## AgCo (space group R3̄m), external pressure of 8 GPa
DFT (r2SCAN) results
net magnetic moment: 0.93 μB per atom

## KNiGaF6 (space group P312), spins parallel
mBEEF results
net magnetic moment: 0.22 μB per atom

## VSe₂ (space group R3m), same cell size and shape as TaSe₂
r2SCAN+D3(BJ) results
net magnetic moment: 0.35 μB per atom

## Pb2FeNbO6 (space group Fm-3m)
DFT (r2SCAN) results
remark: not the ground state
net magnetic moment: 0.50 μB per atom

## V2IrNi2Si4 (space group P3m1), -1% uniaxial strain along [0001]
DFT (r2SCAN) results
net magnetic moment: 0.21 μB per atom

## SnNi₂Co (space group P4/mmm)
DFT-LDA results
net magnetic moment: 0.25 μB per atom

## MnReB8 (space group P2/m)
SCAN results
net magnetic moment: 0.08 μB per atom

## Cr3Hf4 (space group I4/mmm)
DFT (PBEsol) results
net magnetic moment: 0.21 μB per atom

## Ir₃Cr (space group P6₃/mmc), +2.25% strain applied along the [0001] axis
DFT (r2SCAN) results
net magnetic moment: 0.25 μB per atom

## InMnVF6 (space group P312), -1.2% uniaxial strain along [11-20]
DFT (r2SCAN) results
net magnetic moment: 0.78 μB per atom

## Al₅Mn₂Mo (space group I4/mmm), -1.5% strain applied along the [100] axis
HSEsol results
net magnetic moment: 0.83 μB per atom

## Cu₄Ni₅Co (space group P4/mmm)
DFT (r2SCAN) results
net magnetic moment: 0.40 μB per atom

## BaMoV2O8 (space group P-3m1)
HSE12 results
net magnetic moment: 0.17 μB per atom

## Co₂PtSc (space group P4/mmm), ↑↑ spin arrangement
TM results
net magnetic moment: 0.70 μB per atom

## CeYNi2Bi2 (space group P-4m2)
DFT (r2SCAN) results
net magnetic moment: 0.16 μB per atom

## SmNiO3 (space group Pm-3m), started as P4/mmm
DFT (PBEsol) results
net magnetic moment: 0.94 μB per atom

## Mg2RuFeO6 (space group R3), R3 order with 77% unlike pairs
DFT (PBEsol) results
remark: doubtful
net magnetic moment: 0.20 μB per atom

## magnetite (Fe₃O₄), strained +1.5% in shear between [110] and [001]
DFT (r2SCAN) results
net magnetic moment: 0.57 μB per atom
lab value: unstrained Fe3O4 (inverse spinel, Fd-3m): saturation moment per atom = 0.586 μB (low temperature)

## Co (space group Pm-3n)
DFT-LDA results
net magnetic moment: 1.58 μB per atom
lab value: Co (P63/mmc): saturation moment per atom = 1.72 μB (bulk)

## Fe2Ga2O5 (space group P-3m1), spins alternating (11-20) planes
rVV10 results
net magnetic moment: 0.00 μB per atom

## CrAsSe (space group Pca2₁), 90-degree spiral spin configuration
DFT (PBEsol) results
net magnetic moment: 0.00 μB per atom

## ReAg₃F₇ (space group Cm)
hybrid DFT (HSE06) results
net magnetic moment: 0.27 μB per atom

## CuMoFe2Pt4 (space group P4/mmm), +0.75% biaxial strain in the (001) plane
DFT (PBEsol) results
net magnetic moment: 0.85 μB per atom

## UAsTe (space group P4/nmm)
DFT-LDA results
net magnetic moment: 0.71 μB per atom
lab value: UAsTe (I4/mmm): saturation moment per atom = 0.43 μB (magnetization)